DFT results

Compound	Space group	System	Method	Remark	Result	experiment
CaAl3Ge	P1	neutral Al vacancy (site 1 of 3), 25-atom cell	DFT (PBEsol)	-	average outward relaxation of the first-neighbor shell around the defect -0.274 angstrom; maximum displacement of a host atom from its unrelaxed position 0.672 angstrom	-
RhPt3Al4	R3	-	r2SCAN meta-GGA	-	cell parameter a 6.869 angstrom; c lattice constant 8.417 angstrom	-
rock-salt ZrC	Fm-3m	Ag substituting for Zr, 1 in 16	HSE06 hybrid DFT	-	DOS within ~0.4 eV of EF 0.161 states/eV per atom	-
(010) Ag3Au4 surface	Immm	slab thickness = 10.2 Å	PET-OMAD-S (machine-learned potential)	-	surface energy 1.19 J m⁻²	-
Hg2MgTe3	Imm2	beryllium substitutional on magnesium, substituted fraction x = 1/5	PET-OMAD-S (machine-learned potential)	-	ΔE_sub 1.03 eV	-
(11-20) Al2As5B2Ga surface	R3m	slab thickness = 7.5 Å	HSE06 hybrid DFT	-	theoretical Eg 1.51 eV	-
SnGe11	P-4m2	neutral Ge vacancy (site 4 of 6), 24-atom cell, Ge-rich	AM05+SOC	doubtful: it includes the strain energy of another functional's geometry	formation enthalpy 2.40 eV	-
CGeSiSn	Pmm2	boron substitutional on carbon (next to 4 Sn), substituted fraction x = 1/8	r2SCAN meta-GGA	-	cell parameter a 3.615 angstrom; unit-cell edge length b 3.776 angstrom; c lattice constant 10.82 angstrom; mean dopant-site bond length (CN = 4) 2.235 angstrom; volume change per atom 0.329 %	-
CuO4Ru	-	film, in (010) orientation,, ~9 Å thick ({100} of the parent tetragonal lattice), outermost O replaced by N	DFT-LDA	-	electron work function 6.37 eV	-
FeGeTa	P-62m	aluminum substitutional on germanium (next to 6 Fe and 3 Ta), dopant: Al, 11.1%	r2SCAN meta-GGA	doubtful: the cells may be in different spin or electronic states, so their differences needn't come from the stated change	DOS within ~0.4 eV of EF 0.451 states/eV per atom; net spin magnetic moment per cell 14.1 μB	-
(100) BiCaClS2 surface	C2/m	slab thickness = 13.2 Å	MACE-MPA-0 (machine-learned potential)	-	surface energy 0.28 J m⁻²	-
AlC2Zr3 MAX phase	-	cadmium substitutional on zirconium (6-fold site), substituted fraction x = 1/18	vdW-DF3-opt1	-	DOS within ~0.4 eV of EF 0.347 states/eV per atom	-
UNCl	P4/nmm	(100) surface, 15.3 Å film	PBEsol+SOC	doubtful	DOS within ~0.2 eV of EF 1.569 states/eV per atom	-
Co2Y2Zr	Immm	-	PET-OMat-S (machine-learned potential)	-	average volume per atom 20.5 Å³/atom	-
(110) La2Sr surface	I4/mmm	slab thickness = 13.2 Å	r2SCAN+SOC	-	surface energy 0.60 J m⁻²	-
SnS	Cmc21	sheet, 5 layers	HISS	-	theoretical Eg 1.79 eV	SnS (Pnma): optical gap = 1.41 eV (film, 4 layers, 1.8 nm, optical absorbance)